DFT results

## In2ScAlN4 (Cm), on the lattice of In2GaAlN4
PBE results
lowest optical phonon at the zone centre (negative if imaginary): 100.0 cm⁻¹

## La2YLuO6 (lanthanum yttrium lutetium oxide) (P3m1), uniaxial strain ∥ [0001]: -0.5%
PBE results
mean electron mass: 1.09 electron masses

## Ba2MnVO6 (Pmm2)
PBEsol results
net moment: 0.3 μB per atom

## TiVO4 (titanium vanadium oxide) (I-4m2), (110)-plane biaxial strain: +2%, cell clamped out of plane
PBEsol+U results
density of states within about 0.2 eV of the Fermi level: 0.579 states/eV per atom
spin polarisation near the Fermi level: 100 %
largest spin moment on one atom: 1.134 μB

## ordered Ga0.5Al0.5As0.5Sb0.5 (P3m1)
PBEsol results
hole mass (harmonic mean over directions): 0.120 m_e
shear modulus (Hill average): 34.11 GPa
Young's modulus (Hill average): 86.19 GPa
elastic constant C11: 112.2 GPa
elastic constant C12: 40.87 GPa
elastic constant C13: 28.26 GPa

## Ge3ZrO8 (P-4m2), on the lattice of Hf3ZrO8
r²SCAN results
remark: doubtful: the gap is so narrow that the bands may be inverted
mean electron mass: 0.12 electron masses

## Mg3SeTe2 (Imm2), +2.25% equibiaxial strain in (010)
r²SCAN results
remark: without LO-TO splitting
top optical phonon: 277 cm⁻¹

## scandium aluminate (C2/m), uniaxial strain ∥ [100]: -2.25%
rigid-ion Morse (force field) results
volume: 11 Å³ per atom
experiment: unstrained ScAlO3 (Pnma): volume = 9.30 Å³/atom (293 K, diffraction)

## YAH (yttrium orthoaluminate), uniaxial strain ∥ [1-100]: -0.8%
PBEsol results
hole mass (harmonic mean over directions): 1.163 m_e
energy relative to the unstrained cell: 0.442 meV/atom
uniaxial stress, positive in tension: -1.431 GPa

## Ni3Ga (Pm-3m), on the lattice of Ni3Si
PBEsol results
remark: without LO-TO splitting
top optical phonon: 308 cm⁻¹

## LiIrAl2 (Fm-3m), on the lattice of LiIrGa2
r²SCAN results
calculated band gap: 0.0 eV

## Sn4GeSi3 (Pmm2)
PET-OMat-S (machine-learned potential) results
volume: 28 Å³ per atom